First-principles data

Nb2IrPd [P4/mmm] was studied in SevenNet-0 (machine-learned potential) (remark: without LO-TO splitting), where its highest phonon wavenumber at q = 0 (without LO–TO splitting) equals 172 cm⁻¹.

In2S3 [R-3c] (+1% biaxial strain in the (10-10) plane) was studied in PET-MAD-S 1.6+D3(BJ) (machine-learned potential), where its volume per atom equals 22.2 Å³/atom. As measured, unstrained In2S3 (R-3c) has a volume of 21.83 Å³/atom (diffraction).

Within PBEsol on HSE06 bands + spin-orbit coupling, MgSe2 [Pnnm] is found to have an electron mobility averaged over all directions at 300 K of 120.4 cm² V⁻¹ s⁻¹ and a μ_p at 300 K (isotropic average) of 33.94 cm² V⁻¹ s⁻¹.

Within DFT-HSE06, Nb3NiMo4 [P4/mmm] is found to have a formation enthalpy of 0.03 eV/atom.

Within DFT-r2SCAN, ordered Cd0.75Hg0.25Te [R3m] (under 1 GPa) is found to have a calculated band gap E_g of 0.59 eV. In experiments on Cd0.75Hg0.25Te (alloy, F-43m), the optical gap is 1.03 eV (film, electrodeposited, annealed at 300 C, optical absorption).

Ca3HgF8 [Pm-3m] was studied in DFT-PBEsol, where its volume per atom equals 13.6 Å³/atom.

Within DFT-r2SCAN, SrCaIn4O8 [F-43m] is found to have a calculated smallest valence-to-conduction band gap at the same k-point of 2.512 eV.

Within r2SCAN+D3(BJ), TaS2 [R-3m] (remark: without LO-TO splitting) is found to have a highest phonon wavenumber at q = 0 (without LO–TO splitting) of 383 cm⁻¹. When TaS2 (2H, P63/mmc) is measured, the highest zone-centre phonon is 404 cm⁻¹ (single crystal, 300 K, Raman spectroscopy).

In2Ga4PAs5 [Pmm2] was studied in DFT-HSE06, where its calculated smallest valence-to-conduction band gap at the same k-point equals 1.010 eV.

Within DFT-r2SCAN, CaAg2SiS4 [I222] is found to have a formation enthalpy of -0.97 eV/atom.

Within B3LYP+SOC, ordered In0.25Ga0.75As0.5Sb0.5 [Amm2] (under 8 GPa) (remark: doubtful: the k-mesh, or the interpolation on it, may be too coarse) is found to have a calculated smallest valence-to-conduction band gap at the same k-point of 0.552 eV.

Sc3ZrCu2 [P4/mmm] ((001) biaxial strain, ε = +2.4%) was studied in vdW-DF3-opt2, where its average DOS within approximately ±0.2 eV of the Fermi level equals 0.910 states/eV per atom and its average in-plane stress (tensile positive) equals 3.167 GPa.

Within r2SCAN+rVV10, AlB2-type TaB2 [P6/mmm] is found to have an average DOS within approximately ±0.4 eV of the Fermi level of 0.318 states/eV per atom.

Within DFT-r2SCAN, SrAuCuSi2 [I-4m2] (uniaxially strained by -1.6% along [001]) is found to have a strain averaged over the two transverse directions of 0.550 %.

Within DFT-r2SCAN, Ba4AsBr4Cl [Immm] is found to have a highest zone-center phonon frequency of the computed cell of 155.3 cm⁻¹ and a mixing enthalpy with respect to Immm Ba4AsBr5 and Immm Ba4AsCl5 of 6.598 meV atom⁻¹.

Co2AgAl3 [P4/mmm] was studied in r2SCAN+rVV10, where its calculated band gap E_g equals 0.00 eV.

NiPtAl2 [P4/mmm] (ε = +1.6% along [001], all other strain components zero) was studied in r2SCAN+rVV10, where its average DOS within approximately ±0.2 eV of the Fermi level equals 0.427 states/eV per atom, its Fermi-surface average of v_F equals 6.441 10⁵ m/s, its ΔE vs. the undeformed cell equals 2.466 meV atom⁻¹ and its stress along the uniaxial loading direction (positive for tension) equals 3.631 GPa.

Within DFT-PBEsol, ordered Sr0.25Ca0.75Ge [Cm] (uniaxially strained by +1% along [100]) is found to have a min. optical phonon freq. at Γ (imag. as negative) of 84.26 cm⁻¹.

beta-AgAlO2 ((001) biaxial strain, ε = -2.4%) was studied in DFT-r2SCAN, where its first-shell O bond distance (max.) equals 1.755 Å and its strain along the (001) plane normal equals 2.313 %.

VRu3 [P63/mmc] was studied in PBEsol+DMFT, where its largest lasting magnetic moment of any d shell in the paramagnetic regime equals 0.268 Bohr magnetons, its maximum equal-time d-shell moment equals 1.858 Bohr magnetons and its mass enhancement m*/m equals 1.227.

PbCdS2 [R-3m] was studied in WC, where its formation enthalpy equals -0.61 eV/atom.

Within DFT (LDA), Ti3Si5 [P-62m] (on the lattice of Sc3Si5) is found to have an average DOS within approximately ±0.2 eV of the Fermi level of 0.737 states/eV per atom.

ordered InP0.125As0.75Sb0.125 [R3m] was studied in DFT-r2SCAN, where its calculated density equals 5.451 g/cc, its average nearest-neighbour interatomic distance equals 2.640 Å, its cell parameter a equals 4.341 Å, its cell length c equals 85.18 Å and its mean bond length between the In site and its 4 nearest neighbours equals 2.660 Å.

Within r2SCAN-L, Ni2AgSn [Cmcm] (remark: doubtful: it includes the strain energy of another functional's geometry) is found to have a formation enthalpy of 0.01 eV/atom.